We ran PET-OMat-S (machine-learned potential) on ordered Zr0.75Ti0.25Li [I4mm, no. 107] and found that its E_form is 0.10 eV per atom. When ordered ZnS0.6Te0.3Se0.1 [P1, no. 1] is calculated with r2SCAN (remark: doubtful: it includes the strain energy of another functional's geometry), the E_form is -0.81 eV per atom. We ran PBE on LiAg3Se2 [C2/m] (remark: doubtful: it includes the strain energy of another functional's geometry) and found that its E_form is -0.32 eV per atom. When Ti2AlC MAX phase is calculated with PET-OMAD-S (machine-learned potential), the E_form is -0.76 eV per atom. When Hf2Si [I4/mcm] is calculated with SCAN (remark: doubtful: it includes the strain energy of another functional's geometry), the E_form is -0.75 eV per atom. Measurements on it find a formation enthalpy of -190 kJ/mol (298 K). We ran revPBE+D3(BJ) on ordered InSb0.75As0.25 [P-43m, no. 215] (remark: doubtful: it includes the strain energy of another functional's geometry) and found that its E_form is -0.01 eV per atom. We ran MACE-MPA-0+D3(BJ) (machine-learned potential) on ordered Hf0.5Ti0.5O2 [P2_12_12, no. 18] and found that its E_form is -3.47 eV per atom. When HfTiO4 (orthorhombic alpha-PbO2 type, disordered, Pbcn) is measured, the formation enthalpy is -2034 kJ/mol (powder, 298 K, oxide-melt solution calorimetry with tabulated oxide enthalpies). We ran PBE+D3(BJ) on Mg2Cd2Zn2S5O [Cm] and found that its E_form is -1.09 eV per atom. When PbSi3GeC5 [R3m, no. 160] is calculated with r2SCAN+rVV10 (remark: doubtful: it includes the strain energy of another functional's geometry), the E_form is 0.28 eV per atom. We ran LAK on ordered In0.5Ga0.5As0.25Sb0.75 [Amm2, no. 38] and found that its E_form is -0.30 eV per atom. When Ga5P4As [I-4] is calculated with PBE, the E_form is -0.41 eV per atom. When intermetallic CuRu3 [Pm-3m, no. 221] is calculated with r2SCAN (remark: doubtful: it includes the strain energy of another functional's geometry), the E_form is 0.34 eV per atom.